DFT results

TaCo4Al3 [I4/mmm]; PET-OMat-S (machine-learned potential); formation energy -0.5 eV/atom
antiferrodistortive strontium titanate, Bi at the Ti position (Bi_{Ti}), 1 out of 8; HSE; calculated widest gap near the Fermi level 1.606 eV; calculated gap between filled and empty levels 0.000 eV [experiment: undoped SrTiO3 (I4/mcm): band gap = 3.2 eV (single crystal, 4.2 K, spectroscopic ellipsometry)]
monoclinic AgNaSe₄Y₂ [P2/m, monoclinic], neutral Ag-on-Se antisite defect (Ag_{Se}) (next to 1 Ag, 2 Na and 3 Y), 32-site supercell; DD-r2SCANH; calculated widest gap near the Fermi level 2.475 eV; calculated gap between filled and empty levels 0.000 eV
ZrRuI6 [P31m], neutral Zr-on-I antisite (site 2 of 2), 24-atom cell; PBEsol+DMFT; largest lasting moment of a d shell in the paramagnet 0.853 μB; largest instantaneous moment of a d shell 1.510 μB
Ag2NiGaF8 [Cmmm]; r2SCAN+rVV10; magnetic moment 0.1 μB/atom
tetragonal GeP₄SiZn₂ [I4̄, tetragonal]; MACE-MPA-0 (machine-learned potential); volume 20 Å³/atom
rhombohedral ordered Mg₀.₂Cd₀.₈Te [R3m, rhombohedral]; r²SCAN; volume 35 Å³/atom
monoclinic CsSe₂V [C2/c, monoclinic], (001)-oriented surface, 8.0 Å thin film; r2SCAN+rVV10 (remark: doubtful: it includes the strain energy of another functional's geometry); surface energy 0.5 J/m2
orthorhombic ordered PbSe₀.₄Te₀.₆ [Immm, orthorhombic]; HSE; calculated smallest direct gap 0.929 eV
monoclinic BrCsHgI₂ [P2₁/m, monoclinic], (010)-oriented surface, 10.1 Å thin film; GGA-PBEsol; ionization potential 6.0 eV
CsCl-type AlIr, Ti at the Al position (Ti_{Al}), 1 out of 16; HSE (remark: doubtful: the average over energy may be far from the value at the Fermi level itself, and can even change the other way); density of states within about 0.4 eV of the Fermi level 0.273 states/eV per atom
UTcC2 [Pnma], (001) surface, 16.4 Å film; r²SCAN; work function 4.7 eV
imiterite (Ag2HgS2) [P21/c], (010) surface, 15.7 Å film; HSE12s; electron affinity 4.4 eV
NiCu3, (001) film, about 13 Å thick ({10-10} on the underlying hexagonal axes), with In for the outermost Cu; HSE; density of states within about 0.2 eV of the Fermi level 0.281 states/eV per atom
orthorhombic BiFeO₄ [Cmmm, orthorhombic]; r²SCAN; magnetic moment 0.8 μB/atom
tetragonal AlRu₂Sc₃ [P4/mmm, tetragonal], (101)-oriented surface, 6.1 Å thin film; r2SCAN+SOC; work function 3.6 eV